Computed values

| compound | symmetry | case | method | remark | result | experimental value |
|---|---|---|---|---|---|---|
| AgCoRu6 | P4/mmm, #123 | substitutional Au impurity at the Co site, 1 in 4 | HSE06 | - | substitutional energy 0.60 eV | - |
| Zn2Cu4Y3(010) surface | C2/m, #12 | 4.3 Å film | HSE06 | - | mean density of states in a window of roughly ±0.2 eV centred on EF 0.568 states/eV per atom | - |
| Al6NiFe5(010) surface | Cmmm, #65 | 12.1 Å film | r2SCAN | - | magnetic moment 0.52 μB/atom | - |
| Zn4CaSr5(110) surface | P4/mmm, #123 | 10.9 Å film | LDA | - | mean density of states in a window of roughly ±0.2 eV centred on EF 0.826 states/eV per atom | - |
| Zr8C5N | Immm, #71 | - | PET-OMAD-S (machine-learned potential) | - | enthalpy of formation -1.01 eV per atom | - |
| YMn7O12 | Im-3 | - | HSE12 | not the ground state | maximum site-projected spin moment 3.707 Bohr magnetons | - |
| ZnFeLa2O6 | R-3, #148 | - | N12-SX | doubtful: the run may have ended in a false, metastable or unconverged electronic or spin state | maximum site-projected spin moment 1.750 Bohr magnetons | - |
| SnY8Sb3Te4 | R-3m, #166 | - | HSE06 | - | enthalpy of formation -1.47 eV per atom | - |
| calcium zirconium trioxide (CaZrO3) | Cmcm, #63 | - | PBEsol | - | isotropic aggregate VS 3.776 km/s; Debye temperature from elastic constants 541.6 K | - |
| Nb2Ru | P-3m1 | (11-20) surface, 4.5 Å film | PBEsol | - | specific surface energy 2.50 J m-2 | - |
| Y2ScTe2 | P4/mbm | - | MACE-MPA-0 (machine-learned potential) | - | lowest zone-centre optic mode frequency (negative when imaginary) 48.53 cm-1 | - |
| HgDy | Pm-3m, #221 | - | PBEsol | - | mean atomic volume 25.1 Å^3/atom | volume = 24.84 Å³/atom (diffraction) |
| squaric acid (C2HO2) | - | substitutional N impurity at the O site (site 4 of 4), 1 in 16 | r2SCAN+D3(BJ) | - | cell parameter a 6.107 Å; unit cell dimension b 5.123 Å; unit-cell edge length c 6.107 Å; average distance from the impurity site to its closest neighbour 1.078 Å; volumetric strain based on volume per atom 1.269 % | - |
| TiVO3 | R-3 | - | r2SCAN | - | maximum site-projected spin moment 2.002 Bohr magnetons | - |
| Ge2SSe3 | Cm, #8 | - | r2SCAN+D3(BJ) | - | cell parameter a 11.03 Å; unit cell dimension b 6.060 Å; unit-cell edge length c 6.154 Å; β (conventional cell) 123.7 deg | - |
| CuRu4Zr5(110) surface | P4/mmm, #123 | 9.1 Å film | r2SCAN | - | specific surface energy 2.08 J m-2 | - |
| Sr4GeTeI2 | P2/m | neutral I vacancy (site 1 of 2), 32-atom cell | r2SCAN+rVV10 | - | total spin moment per cell 1 Bohr magnetons; maximum site-projected spin moment 0.026 Bohr magnetons | - |
| Cu3Co3Ti2 | Fmmm, #69 | - | MACE-MPA-0 (machine-learned potential) | - | Debye temperature from elastic constants 453.4 K | - |
| Mn6SiGeC2 | I-42m, #121 | - | BEEF-vdW | doubtful: it includes the strain energy of another functional's geometry | mixing enthalpy with respect to I4/mcm Mn3GeC and I4/mcm Mn3SiC -24.52 meV atom⁻¹ | - |
| Y3Pd2 | P4/mbm | (100) surface, 7.7 Å film | HSE06 | doubtful: it includes the strain energy of another functional's geometry | specific surface energy 1.19 J m-2 | - |
| VLiF6(100) surface | C2/m, #12 | 11.3 Å film | HSE06 | - | specific surface energy 0.08 J m-2 | - |
| zirconium boride (ZrB2) | P-3m1, #164 | substitutional Sc impurity at the Zr site, 1 in 18 | SOGGA | - | substitutional energy 0.29 eV | - |
| SnTiSe4 | P-3m1, #164 | substitutional Sb impurity at the Sn site, 1 in 6 | LDA | - | theoretical HOMO-LUMO gap 0.000 eV | - |
| tungsten hemiboride (W2B) | I4/mcm, #140 | substitutional Re impurity at the W site, 1 in 16 | HSE06 | - | substitutional energy 0.02 eV | - |